Calculated properties

Compound, Symmetry, System, measured, Method, Remark, Result
B8 BaO, -, -, "BaO (NaCl type, Fm-3m): smallest direct gap = 3.98 eV (single crystal, 2 K, direct gap at X point)", hybrid DFT (HSE06), -, calculated Eg (direct) 3.868 eV
Rb₃CoH₆, Fm3̄m, -, -, optB86b-vdW, -, V/N 15.1 Å3/atom
Cs₄TlAs₃, Pmm2, -, -, DFT (r2SCAN), -, V/N 42.1 Å3/atom
In2Te, Fmm2, +3.6% shear strain between [100] and [010], -, PET-MAD-S 1.6 (machine-learned potential), -, strain-induced change in total energy 2.933 meV per atom; shear stress 0.796 GPa
Zn₂HfZrN₄, P2/m, -, -, hybrid DFT (HSE06), -, calculated Eg (direct) 2.950 eV; arithmetic mean of the Voigt and Reuss shear moduli 61.94 GPa; modulus of elasticity (Hill average) 169.0 GPa; isotropic Poisson ratio (VRH) 0.364; polycrystalline longitudinal sound velocity 5.861 km/s; S-wave velocity of the polycrystalline material 2.708 km/s
Li4Ba2SrCaP4, C2/m, -, -, DFT (r2SCAN), -, V/N 23.0 Å3/atom
CoPt5Cu4, P4/mmm, -, -, DFT (r2SCAN), -, bulk elastic modulus 214 GPa
AgGa₄AlSe₈, P4̄2m, -, -, MS2, -, electron effective mass m* 0.17 m₀
Ag2CdGeSe3Te, Cm, -, -, HSE12s, -, calculated Eg (direct) 0.815 eV
Mg₄MnCd₃S₄Te₄, Cm, -, -, DFT (PBEsol), -, hole effective mass mh* harmonically averaged over directions 0.405 m₀; maximum site-projected spin moment 4.208 μ_B
GaBSi₄As₂, I4̄, -, -, PET-MAD-S 1.6 (machine-learned potential), -, arithmetic mean of the Voigt and Reuss shear moduli 58.48 GPa; modulus of elasticity (Hill average) 143.7 GPa; c11 143.1 GPa; c12 61.78 GPa; c13 59.30 GPa; c33 147.1 GPa
HfCuF₆, R3̄, -, -, optB88-vdW, -, net spin moment 0.12 μB per atom
YPt₂B₂, Fddd, -, -, v2-sregTM, -, calculated bandgap energy 0.00 eV
SnZnTe₂, P6₃mc, -, -, MVS, -, electron effective mass m* 0.31 m₀
Hf₂InN, R3̄m, -, -, DFT (PBEsol), -, formation enthalpy -1.15 eV/atom
HfW₄Si₃C₈, P3m1, +3% biaxial strain in the (0001) plane, -, vdW-DF3-opt1, -, electronic density of states near the Fermi level (within about 0.4 eV) 0.495 states/eV per atom
Hf2RuPdBi2, I-42d, -, -, DFT (PBEsol), -, formation enthalpy -0.46 eV/atom
CoIn₂Si₂, C2/m, -, -, MACE-MPA-0 (machine-learned potential), -, formation enthalpy 0.02 eV/atom
C₁₂H₁₆CdN₂S₈, C2/m, -, -, r²SCAN+D3(BJ), -, formation enthalpy -0.06 eV/atom
SnSi4, Imm2, -, -, hybrid DFT (HSE06), -, calculated Eg (direct) 1.013 eV
Cu₆GaSb, Pmm2, at 15 GPa, -, DFT (r2SCAN), -, calculated bandgap energy 0.00 eV
C₄H₁₀N₂S₄, P2₁/c, at 6 GPa, -, r²SCAN+D3(BJ), -, nearest-neighbor distance averaged over all atoms 1.215 Å; min. H–1NN distance 1.020 Å; longest H–X distance (X = first-shell neighbor) 1.085 Å
ScHf3C2Se2, P3m1, on the lattice of ScHf3C2S2, -, DFT (r2SCAN), -, nearest-neighbor distance averaged over all atoms 2.374 Å; average distance from the Se site to its 6 nearest neighbors 2.685 Å
Ca₂HgO₃, Immm, -, -, MACE-MPA-0 (machine-learned potential), -, formation enthalpy -2.18 eV/atom
Ba₂UCrO₆, Fm3̄m, -, -, hybrid DFT (HSE06), doubtful: it includes the strain energy of another functional's geometry, formation enthalpy -3.19 eV/atom
TiPd₃Au₂, Cmmm, -, -, BEEF-vdW, -, electronic density of states near the Fermi level (within about 0.2 eV) 0.487 states/eV per atom
Cd2BiSbO6, R-3, -, -, DFT (PBEsol), doubtful, electron effective mass m* 0.72 m₀
Co2B, P63/mmc, -, -, MACE-MPA-0 (machine-learned potential), -, arithmetic mean of the Voigt and Reuss shear moduli 104.0 GPa; modulus of elasticity (Hill average) 268.8 GPa; c11 345.3 GPa; c12 143.8 GPa; c13 153.5 GPa; c33 345.2 GPa
C5P4, R3c, -, -, r²SCAN+D3(BJ), -, bulk elastic modulus 7 GPa
PdSn4, Ccce, -, formation enthalpy = -0.2798 eV/atom, MACE-MPA-0 (machine-learned potential), -, formation enthalpy -0.24 eV/atom
EuAg2Si2, I4/mmm, -1.6% biaxial strain in the (110) plane, unstrained EuAg2Si2 (I4/mmm): volume = 19.48 Å³/atom (diffraction), DFT (PBEsol), -, V/N 18.3 Å3/atom
Ba₂ScNbO₆, Amm2, "-4.5% biaxial strain in the (010) plane, other dimensions held", -, WC, -, electron effective mass m* 0.64 m₀